First-principles data

Compound & Space group & System & Functional & Remark & Result & expt. \\
\hline
trigonal ZnMgSSe & P3m1 & (11$\bar{2}$0) face, thickness t = 10.1 Å & SCAN & doubtful: it includes the strain energy of another functional's geometry & surface formation energy 0.52 J/m^2 & - \\
trigonal Al$_{2}$GaN$_{3}$ & P3m1 & neutral N vacancy ($\mathrm{V_{N}}$) (site 3 of 6), calculated in a cell of 48 atoms & PBE & doubtful & total magnetization of the cell 0.125 Bohr magnetons; maximum spin magnetic moment on a single atom 0.017 Bohr magnetons & - \\
low-temperature Ir$_{2}$LaSi$_{2}$ & - & (100) face, thickness t = 4.1 Å & PBEsol & - & theoretical band gap 0.00 eV & bulk Ir2LaSi2 (P4/nmm): band gap = 0 eV (a metal, no gap) \\
cubic Pb$_{4}$SeS$_{3}$ & Pm$\bar{3}$m & - & PBE0@PBE & - & theoretical widest band gap in the vicinity of the Fermi level 1.168 eV; theoretical energy gap between occupied and unoccupied states 1.168 eV & - \\